We ran rVV10 on GeP (space group R3m) and found that its lowest optical phonon frequency at Γ (imaginary shown as negative) is 67.71 cm⁻¹.
When Rh2AgIn3 intermetallic (space group No. 123) is calculated with SevenNet-l3i5 (machine-learned potential), the lowest optical phonon frequency at Γ (imaginary shown as negative) is 39.09 cm⁻¹.
When ScBS3 (space group No. 167) is calculated with GGA-PBEsol, the density is 2.694 g/cm^3, the mean NN distance is 1.964 Å, the unit cell dimension a is 5.927 Å, the length of lattice vector c is 18.47 Å and the mean distance between the S site and its first-shell neighbors is 1.812 Å.
When Sc4HgAs4S (space group No. 160) is calculated with MACE-MPA-0 (machine-learned potential), the isotropic shear modulus μ (Hill approximation) is 9.97 GPa, the VRH Young's modulus is 28.16 GPa, the second-order elastic constant C11 is 71.53 GPa, the second-order elastic constant C12 is 46.74 GPa, the second-order elastic constant C13 is 41.82 GPa and the second-order elastic constant C33 is 75.02 GPa.
We ran r²SCAN on the cobalt palladium copper nitride CoPdCu2N (space group No. 123) (-4.5% biaxial strain in (001), no Poisson relaxation) and found that its lowest optical phonon frequency at Γ (imaginary shown as negative) is 151.5 cm⁻¹.
When Hf3Te2SeH3I3 (space group No. 8) is calculated with rVV10, the formation energy per atom is -0.9 eV atom⁻¹.
When the strontium lithium oxide SrLi2O2 (space group No. 141) is calculated with GGA-PBEsol, the electron band mass is 0.44 m0.
When Ga2SeS (space group R3m) (-1% biaxial strain in the (0001) plane) is calculated with HSE06+D3(BJ), the computed band gap Eg is 2.2 eV.
We ran HSE on In2Al2PAsSb2 (space group No. 8) and found that its mh* (harmonic average over directions) is 0.160 m0 and its enthalpy of mixing ΔH_mix from the Cm end members In4PAsSb2 and Al4PAsSb2 is 11.91 meV atom⁻¹.
We ran PET-OMAD-S (machine-learned potential) on AlBP2 (space group No. 115) (biaxial ε∥ = +0.5%, (001) plane) and found that its cell volume per atom is 16 Å³ per atom.
When Al2Zn3CdAg2S8 (space group No. 1) is calculated with r²SCAN, the cell volume per atom is 21 Å³ per atom.
We ran mBJ on the silver copper tantalum telluride Ag2CuTaTe4 (space group No. 111) and found that its computed direct band gap is 1.805 eV.
We ran HSE on RuAl7 (space group P-1) and found that its computed band gap Eg is 0.0 eV.
When Ga4Pb intermetallic (space group No. 87) (using the Al4Pb cell parameters) is calculated with PET-OMat-S (machine-learned potential) (remark: without LO-TO splitting), the top zone-centre optical mode is 151 cm⁻¹.
When α-PdTi is calculated with HSE12, the computed band gap Eg is 0.0 eV.
When SnAgCuSrSSe3 (space group No. 1) is calculated with GGA-PBEsol (remark: without LO-TO splitting), the top zone-centre optical mode is 332 cm⁻¹.
We ran r²SCAN on NaInSnF6 (space group P312) (+1% biaxial strain in the (0001) plane) and found that its ΔE vs. the undeformed cell is 0.469 meV atom⁻¹ and its direction-averaged in-plane stress σip (positive for tension) is 0.414 GPa.
When rhombohedral BN (biaxial ε∥ = -1%, (0001) plane) is calculated with r2SCAN+rVV10, the lowest optical phonon frequency at Γ (imaginary shown as negative) is 756.5 cm⁻¹.
When the titanium molybdenum nitride TiMoN2 (space group No. 38) (using the WMoN2 cell parameters) is calculated with HISS, the DOS within ~0.2 eV of EF is 0.068 states/eV per atom.
We ran optPBE-vdW on Mg4KPAs2 (space group No. 123) and found that its second-order elastic constant C13 is 8.84 GPa, its second-order elastic constant C33 is 45.55 GPa, its second-order elastic constant C44 is 2.39 GPa and its νH is 0.317.
We ran GGA-PBEsol on CaLa2AlO (space group P4/mmm) and found that its ρλ figure of merit for basal-plane transport is 20.38 10⁻¹⁶ Ω m², its ρλ along the c-axis is 30.49 10⁻¹⁶ Ω m², its νH is 0.246, its isotropic aggregate VP is 4.912 km/s, its polycrystalline shear wave velocity is 2.853 km/s and its θD^el is 328.2 K.
We ran GGA-PBEsol on ZnCd4S3Se2 (space group No. 44) (remark: doubtful) and found that its orientationally averaged electronic relative permittivity εr,∞ is 7.070, its directionally averaged lattice thermal conductivity κL at 300 K is 5.025 W/mK, its directionally averaged lattice thermal conductivity at 300 K without isotope scattering is 5.110 W/mK and its directionally averaged long-wavelength refractive index is 2.659.
We ran GGA-PBEsol on the ruthenium palladium germanide RuPdGe2 (space group No. 123) and found that its θD^el is 282.3 K.
When the gold chromium sulfide AuCrS2 (space group No. 166) (+2% biaxial strain in (10-10), no Poisson relaxation) is calculated with GGA-PBEsol, the computed band gap Eg is 0.5 eV.
We ran HSE on NaSr2LaSe4 (space group P2/m) and found that its mean Se-site bond distance (CN = 6) is 3.092 Å.
We ran EAM (force field) on Fe2Co3Ni intermetallic (space group No. 99) and found that its cell volume per atom is 11 Å³ per atom.
We ran GGA-PBEsol on AlGaPAs (space group No. 160) (-3% strain along the [0001] axis, no transverse cell relaxation) (remark: without LO-TO splitting) and found that its top zone-centre optical mode is 449 cm⁻¹.
We ran SCAN0 on Ge2Sn4Se5Te (space group No. 156) and found that its computed direct band gap is 1.154 eV.
When SrSiO3 (space group No. 221) (pressure: 10 GPa) is calculated with AFQMC, the cell volume per atom is 9 Å³ per atom. Experiment gives SrSiO3 (C2/c) at ambient pressure a volume of 14.87 Å³/atom (293 K, diffraction).
We ran r²SCAN on K3CsH4O4 (space group No. 1) and found that its formation energy per atom is -1.4 eV atom⁻¹.
When NaTlTe2 (space group P-4m2) is calculated with HSE, the density is 5.046 g/cm^3, the mean NN distance is 2.919 Å, the unit cell dimension a is 4.609 Å, the length of lattice vector c is 7.475 Å and the mean Tl-site bond distance (CN = 4) is 2.868 Å.
When the radium yttrium molybdenum oxide Ra2YMoO6 (space group No. 225) (biaxial ε∥ = +0.75%, (001) plane) is calculated with r²SCAN, the DOS within ~0.2 eV of EF is 0.401 states/eV per atom, the ΔE vs. the undeformed cell is 1.655 meV atom⁻¹ and the direction-averaged in-plane stress σip (positive for tension) is 2.244 GPa.